When triclinic Bi3Ge2SbTe8 (P1, no. 1) is calculated with HSE06, the calculated widest gap near the Fermi level is 0.938 eV and the calculated gap between filled and empty levels is 0.938 eV.
When hexagonal Pd6Sb3Y2(10-10) surface (P-62m, no. 189) (13.1 Å thick film) is calculated with optB86b-vdW, the calculated band gap is 0.00 eV.
When V8Mo3 (C2/m) is calculated with r²SCAN, the density of states within about 0.4 eV of the Fermi level is 1.159 states/eV per atom.
When Ga5NPAs3 (Imm2) is calculated with MACE-MPA-0+D3(BJ) (machine-learned potential), the shear modulus (Hill average) is 32.96 GPa, the Young's modulus (Hill average) is 87.07 GPa, the Poisson's ratio (Hill average) is 0.321, the Vickers hardness (empirical estimate) is 4.976 GPa, the longitudinal speed of sound in a polycrystal is 4.889 km/s and the transverse speed of sound in a polycrystal is 2.511 km/s.
When the (100) surface of Ba3Sr (C2/m) (6.1 Å film) is calculated with PET-MAD-S 1.6 (machine-learned potential), the surface energy is 0.30 J/m2.
When monoclinic Ag2CuInO8P2 (C2/m, no. 12) is calculated with MACE-MPA-0 (machine-learned potential), the highest zone-centre vibration of the computed cell is 1039 cm⁻¹.
We ran rev-vdW-DF2 on a freestanding sheet of rhombohedral Cl3Cr (R-3, no. 148) (layer count 2) (remark: doubtful) and found that its mean electron mass is 5.42 m_e.
We ran r²SCAN on tetragonal FeTa2V (P4/mmm, no. 123) (remark: doubtful) and found that its density of states within about 0.4 eV of the Fermi level is 0.759 states/eV per atom, its spin polarisation near the Fermi level is -14.17 % and its largest spin moment on one atom is 1.436 μB.
We ran PET-OMAD-S (machine-learned potential) on monoclinic GaPd6Sr2 (C2/m, no. 12) and found that its energy of formation is -0.57 eV/atom.
We ran PBEsol+DMFT on orthorhombic I3Mo (Pmmn, no. 59) and found that its largest lasting moment of a d shell in the paramagnet is 2.200 μB and its largest instantaneous moment of a d shell is 2.593 μB.
When a Sn substitutional on Ga (Sn(Ga)) in tetragonal Cu2GaGeLa (I4mm, no. 107) (1-in-5 replacement) is calculated with r²SCAN+SOC, the density of states within about 0.4 eV of the Fermi level is 0.354 states/eV per atom.
When an Ir substitutional on Co (Ir(Co)) in monoclinic AgAl4Co2Ni (C2/m, no. 12) (1-in-8 replacement) is calculated with r²SCAN, the substitution energy is -1.02 eV.
We ran PBEsol+D3(BJ) on the (110) surface of Ag5Al4 (I4/mmm) (12.3 Å film) and found that its work function is 4.52 eV.
When a Ca substitutional on Cu (Ca(Cu)) in stannite-type Cu2GeTe4Zn (1-in-10 replacement) is calculated with PBEsol (remark: doubtful), the substitution energy is -1.49 eV.
When orthorhombic Cu5P2(110) surface (Ibam, no. 72) (10.2 Å thick film) is calculated with r²SCAN, the density of states within about 0.2 eV of the Fermi level is 0.377 states/eV per atom.
We ran HSE06 on a neutral Te interstitial in Na2AcSbTe4 (P2/m) (32-atom cell, from the pure elements) (remark: doubtful: it includes the strain energy of another functional's geometry) and found that its defect formation energy is 0.46 eV.
Experiment gives Ag2O4SiZn (Pc) a = 5.42 Å (powder X-ray diffraction, on the paper's own axes). When monoclinic Ag2O4SiZn (Pc, no. 7) is calculated with r²SCAN, the lattice constant a is 5.474 Å, the lattice constant b is 5.447 Å and the lattice constant c is 8.782 Å.
Experiment gives undoped As2SiZn (I-42d) a band gap of 1.7 eV. We ran DD-RSH-CAM+SOC on a Pt substitutional on Zn (Pt(Zn)) in chalcopyrite As2SiZn (1-in-10 replacement) and found that its calculated widest gap near the Fermi level is 0.800 eV and its calculated gap between filled and empty levels is 0.800 eV.
We ran HSE06 on a Co substitutional on Ni (Co(Ni)) (12-fold site) in monoclinic Cu6LaNi6 (C2/m, no. 12) (1-in-12 replacement) (remark: doubtful) and found that its substitution energy is -3.61 eV.
We ran r²SCAN+SOC on tetragonal Mg2Ru2Sn(100) surface (P4/mbm, no. 127) (13.2 Å thick film) (remark: doubtful: it includes the strain energy of another functional's geometry) and found that its surface energy is 1.56 J/m2.
We ran HSE06 on orthorhombic As2Ca2PSr (Amm2, no. 38) and found that its energy of mixing from Ca3As2P and Sr3As2P in the P-62m structure is 10.08 meV/atom.
When tetragonal InIr8(110) surface (I4/mmm, no. 139) (11.6 Å thick film) is calculated with LDA, the density of states within about 0.2 eV of the Fermi level is 1.257 states/eV per atom.
When tetragonal HfMoO4(110) surface (I41/amd, no. 141) (7.0 Å thick film) is calculated with r²SCAN+D3(BJ)-ATM, the electron affinity is 2.71 eV.
When Co3Al4 (R-3m) is calculated with EAM (force field), the shear modulus (Hill average) is 69.69 GPa, the Young's modulus (Hill average) is 179.4 GPa, the elastic constant C11 is 251.4 GPa, the elastic constant C12 is 106.0 GPa, the elastic constant C13 is 86.50 GPa and the elastic constant C33 is 210.1 GPa.
We ran PBEsol on an In substitutional on Mg (In(Mg)) in tetragonal Al3BaMg (I-4m2, no. 119) (1-in-9 replacement) and found that its density of states within about 0.4 eV of the Fermi level is 0.347 states/eV per atom.
We ran r²SCAN on monoclinic As2CaO8Zr (C2/m, no. 12) and found that its volume is 14.2 Å³/atom.
When a Mg substitutional on Mo (Mg(Mo)) in Cr3Si-type Mo3Sn (1-in-24 replacement) is calculated with HSE06, the density of states within about 0.4 eV of the Fermi level is 0.429 states/eV per atom.
When a Gd substitutional on Y (Gd(Y)) in tetragonal LaRu2Si2Y (P4mm, no. 99) (1-in-4 replacement) is calculated with r²SCAN, the density of states within about 0.4 eV of the Fermi level is 0.612 states/eV per atom, the spin polarisation near the Fermi level is -1.04 %, the net spin moment of the cell is 7.944 μB and the largest spin moment on one atom is 6.894 μB.
We ran HSE06 on La substituting for Zr in AlB2-type ZrB2 (P6/mmm) (1 in 8) and found that its density of states within about 0.4 eV of the Fermi level is 0.101 states/eV per atom.
We ran HSE06 on Pd4GaAl3 (R3) and found that its density of states within about 0.4 eV of the Fermi level is 0.232 states/eV per atom.
When monoclinic ordered K0.5Na0.5InI2 (P2/m, no. 10) is calculated with WC, the calculated widest gap near the Fermi level is 2.160 eV and the calculated gap between filled and empty levels is 2.160 eV.
When a thin (11-20)-oriented layer of Ca2F2S (~10 Å thick, indexed on the ordered crystal's axes, outermost Ca replaced by Zn) is calculated with PBEsol, the ionization energy is 6.48 eV.